## BaCaAl4O8 [Pm], -0.75% biaxial strain in the (100) plane
PBEsol results
mean atomic volume: 11.1 Å³/atom

## LaZn [Pm-3m]
PBEsol results
mean atomic volume: 25.1 Å³/atom
expt.: volume = 26.37 Å³/atom (diffraction)

## Ba2Si3O8 [P2_1]
r2SCAN results
mean atomic volume: 15.7 Å³/atom
expt.: volume = 15.67 Å³/atom (diffraction)

## Hf4Ru5Zn [P4/mmm], 10 GPa
HSE06 results
mean atomic volume: 15.5 Å³/atom